First-principles data

formula  symmetry  case  method  remark  result  lab value
GeSi3  R3  neutral Si vacancy (site 3 of 5), 24-atom cell  DFT-PBEsol  -  avg. 1NN radial relaxation around the defect (+ outward, − inward) -0.370 angstrom; maximum change in position of a host atom 0.441 angstrom  -
tetragonal TlInSe2  I4/mcm  (101) surface, 7.8 Å film  HSE06@PBE  -  calculated minimum direct energy gap 2.196 eV  TlInSe2 (TlSe type, I4/mcm): smallest direct gap = 1.36 eV (single crystal, forbidden direct transition, extrapolated to zero pressure, optical absorption)
Heusler TiFe2Sn  Fm-3m  -  DFT-PBEsol  -  unit-cell edge length a 5.960 angstrom; volumetric mass density 8.729 g/cc; average nearest-neighbor distance ⟨d$_{NN}$⟩ 2.581 angstrom; smallest interatomic separation 2.581 angstrom  a = 6.063 Å (powder, 295 K)
Li2FCl  P3m1  (11-20) surface, 14.2 Å film  RPBE  doubtful: it includes the strain energy of another functional's geometry  E$_{surf}$ -0.10 J m-2  -
Co6 Ir1  R-3  -  revTPSS  -  net spin moment 1.53 Bohr magnetons per atom  -
Ba2 N1(11-20)  R-3m  7.9-Å-thick slab  DFT-PBEsol  -  workfunction 1.98 eV  -
Al1 Bi2 Mn1 O6  R3  -  DFT-r2SCAN  doubtful: it includes the strain energy of another functional's geometry  ΔH$_f$ -1.98 eV/atom  -
As1 B3 Bi1 Sb1  P3m1  -  DFT-PBEsol  doubtful  calculated width of the largest electronic gap close to E$_F$ 0.477 eV; calculated HOMO-LUMO energy gap ΔE$_{HL}$ 0.477 eV  -
Cd1 H2 O2  P-3m1  sheet, 4L  DFT (LDA)  -  conduction band minimum below the vacuum level 2.75 eV  -
Al2 In1 N4 Sc1  P3m1  neutral N vacancy ($\mathrm{V_{N}}$) (next to 3 Al and 1 Sc), 32 atoms/cell  r2SCAN0  -  calculated width of the largest electronic gap close to E$_F$ 1.304 eV; calculated HOMO-LUMO energy gap ΔE$_{HL}$ 0.000 eV  -
Ir1 Pt1 Si2(010)  Pmc2$_1$  6.0-Å-thick slab  DFT-PBEsol  -  near-Fermi-level density of states (DOS, window half-width ≈ 0.2 eV) 0.427 states/eV per atom  -
Bi2 Ge1 Sb2 Te7  P3m1  -  rVV10  -  unit-cell edge length a 4.421 angstrom; unit-cell parameter c 23.97 angstrom  -
cubic perovskite PbSnO$_3$  -  neutral Sn vacancy ($\mathrm{V_{Sn}}$), 40-site supercell, all Δμ = 0 relative to the elemental phases  PET-OMAD-S (machine-learned potential)  -  E$_f$ 9.35 eV  -
Ga1 In1 N2  P3m1  -  HSE06@PBE  -  calculated width of the largest electronic gap close to E$_F$ 1.162 eV; calculated HOMO-LUMO energy gap ΔE$_{HL}$ 1.162 eV  In0.5Ga0.5N (alloy, wurtzite, P63mc): band gap = 1.75 eV (film, 295 K, optical absorption)
WGe2  I4/mmm  (100) surface, 5.0 Å film  DFT-PBE  -  E$_{surf}$ 1.62 J m-2  -
HfTiN2  C2/m  -  DFT-PBE  -  calculated band gap 0.00 eV  -